NaCdCl3 (R-3); MACE-MPA-0 (machine-learned potential) (remark: without LO-TO splitting); highest optical phonon frequency at Γ 215 cm-1
GeMnSc (P4/nmm); SevenNet-l3i5 (machine-learned potential) (remark: without LO-TO splitting); highest optical phonon frequency at Γ 243 cm-1
As3B4InN2 (R3m); PET-OMat-S (machine-learned potential) (remark: without LO-TO splitting); highest optical phonon frequency at Γ 974 cm-1
Fe2PdTe4 (C2/m); PET-OMat-S (machine-learned potential) (remark: without LO-TO splitting); highest optical phonon frequency at Γ 205 cm-1
NbSi6C3Ge4 (R3m); PET-MAD-S 1.6 (machine-learned potential) (remark: without LO-TO splitting); highest optical phonon frequency at Γ 808 cm-1
zinc-blende GeSi; GGA-PBEsol (remark: without LO-TO splitting); highest optical phonon frequency at Γ 409 cm-1; vs measured: Si0.5Ge0.5 (diamond-type random alloy, Fd-3m): highest zone-centre phonon 490 cm⁻¹ (film, 300 K, Raman scattering)
Al3GaP4 (Pmm2); GGA-PBEsol (remark: without LO-TO splitting); highest optical phonon frequency at Γ 442 cm-1
Hg4STe6Zn3 (R3m); Stillinger-Weber (force field) (remark: without LO-TO splitting); highest optical phonon frequency at Γ 365 cm-1